Computed values

At the r2SCAN meta-GGA level, KScHf2O6 [Amm2] shows a density of 6.544 g/cc, a mean nearest-neighbour (NN) spacing of 2.085 angstrom, a length of lattice vector a of 8.136 angstrom, a unit cell dimension b of 5.659 angstrom, a unit cell dimension c of 5.919 angstrom and an avg. NN distance at the Hf site (6 neighbors) of 2.069 angstrom.

At the DFT (PBEsol) level, Ru2PbBaO6 [P4_2/mcm] shows a N(E) within ~0.4 eV of E_F of 0.602 states/eV per atom, a spin polarisation of the electronic states near the Fermi level of -9.71 %, a maximum atom-resolved spin moment of 1.025 μ_B and a relative energy vs. I-42m ordering of 3.780 meV/atom.

According to PBE+U, FeRuBi2O6 [R3] has a N(E) within ~0.2 eV of E_F of 0.460 states/eV per atom, a spin polarisation of the electronic states near the Fermi level of -65.57 % and a maximum atom-resolved spin moment of 4.084 μ_B.

According to DFT-LDA, Ru2YSi2 [I4/mmm] has a theoretical band gap of 0.00 eV.

At the DFT (PBEsol) level, TiSiC2 [P6_3mc] shows a formation energy from the elements of -0.10 eV per atom.

According to optB88-vdW, NiPtCoFe [Pmmm] has a N(E) within ~0.2 eV of E_F of 0.740 states/eV per atom, a mean Fermi speed of 3.608 10⁵ m/s, a spin polarisation of the electronic states near the Fermi level of -49.79 %, a Voigt–Reuss–Hill shear modulus of 101.3 GPa, an isotropic Young's modulus in the Voigt–Reuss–Hill (VRH) scheme of 262.2 GPa and a maximum atom-resolved spin moment of 2.932 μ_B.

At the DFT (PBEsol) level, NbVW2 [P2/m] (+2.4% uniaxial strain along [010]) shows a theoretical band gap of 0.00 eV.

At the DFT-LDA level, Ba3Sc2O5F2 [I4/mmm] (remark: doubtful: it includes the strain energy of another functional's geometry) shows a formation energy from the elements of -3.75 eV per atom.

At the DFT (PBEsol) level, ordered InP0.5As0.5 [F-43m] (under biaxial strain of -2.4% in the (001) plane) (remark: doubtful: the gap is so narrow that the bands may be crossed or inverted) shows a theoretical band gap of 0.08 eV.

At the DFT (PBEsol) level, MoHfNa2O6 [R3] (+1.5% strain along [1-100], no Poisson relaxation) (remark: doubtful) shows an average electron effective mass of 0.58 mₑ.

According to PET-OMAD-S (machine-learned potential), Ga2PN [P-4m2] has a mean atomic volume of 15.4 Å^3/atom.

According to DFT (PBEsol), Hf4CN2 [Cmme] (under biaxial strain of +1.6% in the (001) plane) has a N(E) within ~0.4 eV of E_F of 0.455 states/eV per atom and a mean in-plane stress σ_∥ (positive = tensile) of 6.066 GPa.

According to DFT (PBEsol), AlAgCoTi [P4mm] (under biaxial strain of -1.2% in the (001) plane) has a relative change in the (001) interplanar spacing of 1.937 %.

At the Stillinger-Weber (force field) level, Hg2Zn2SeSTe2 [P3m1] shows a mean atomic volume of 27.4 Å^3/atom.

At the DFT (PBEsol) level, AgNiY2Mg [Cmmm] (remark: doubtful) shows a N(E) within ~0.2 eV of E_F of 0.695 states/eV per atom.

According to DFT (PBE), Ga3N2As [P3m1] (at the lattice parameters of Ga3N2P) has a N(E) within ~0.4 eV of E_F of 0.102 states/eV per atom.

According to DFT (PBEsol), CuZr [R-3m] has a formation energy from the elements of 0.18 eV per atom.

According to PET-OMat-S (machine-learned potential), yttrium nickel borocarbide (YNi2B2C) [I4/mmm] has a mean atomic volume of 10.9 Å^3/atom.

Experimentally, BiAg2O3 (Pnn2) has an optical gap of 1.25 eV (roughly, at an unstated temperature, by spectroscopic ellipsometry, on a polycrystal). At the mBJ level, BiAg2O3 [Pc] (sheared by +3.38% between the [100] and [010] axes) shows a theoretical band gap of 1.23 eV.

At the DFT (PBEsol) level, VTaSe5 [I4mm] shows a formation energy from the elements of -0.17 eV per atom.

According to HSE06@PBE, Au3RbS2 [C2/m] has a theoretical minimum direct energy gap of 2.284 eV.

At the AM05 level, Mg2AuGe [F-43m] shows a N(E) within ~0.2 eV of E_F of 0.506 states/eV per atom and a mean Fermi speed of 8.108 10⁵ m/s.

At the r2SCAN meta-GGA level, Mo3HfN4 [P2/m] (sheared by +6.75% between the [001] and [010] axes) shows a mean nearest-neighbour (NN) spacing of 2.139 angstrom, a shortest center-to-vertex distance in the Mo coordination polyhedron of 2.134 angstrom and a distance from molybdenum to the furthest atom in its first coordination sphere of 2.283 angstrom.

According to SevenNet-0 (machine-learned potential), Cu5In3O4 [Cm] (at 2.5 gigapascals) has a mean atomic volume of 15.5 Å^3/atom.

According to DFT (PBEsol), Cd3SSeTe [Imm2] has a mean atomic volume of 28.9 Å^3/atom.

At the MACE-MPA-0 (machine-learned potential) level, Ru2CoNi2Si10 [R3m] (at 4 GPa) shows a mean atomic volume of 13.7 Å^3/atom.

At the r2SCAN meta-GGA level, TaWTiC3 [C2/c] shows a N(E) within ~0.4 eV of E_F of 0.340 states/eV per atom.

At the HSE06@PBE level, ordered ZnS0.5Se0.5 [P3m1] shows a theoretical minimum direct energy gap of 2.407 eV.

Experiment gives unstrained SiC (3C, F-43m) a smallest direct gap of 6.0 eV (298 K). According to HSE06@PBE, 6H-silicon carbide (under biaxial strain of +2% in the (0001) plane) has a theoretical minimum direct energy gap of 4.143 eV.

As measured, Ba0.5Sr0.5TiO3 (alloy, Pm-3m) has a smallest direct gap of 3.96 eV (film, optical transmittance). At the PBE0 level, ordered Ba0.5Sr0.5TiO3 [P4/mmm] (+1% strain along [001], no Poisson relaxation) shows a theoretical minimum direct energy gap of 4.199 eV.

According to SevenNet-l3i5 (machine-learned potential), Zr2SnBaO6 [Amm2] has a frequency of the lowest Γ-point optical mode (negative values denote imaginary frequencies) of -96.13 cm^-1.

At the DFT (PBEsol) level, ordered In0.75Al0.25P0.75Sb0.25 [Pmm2] shows a theoretical band gap of 0.44 eV.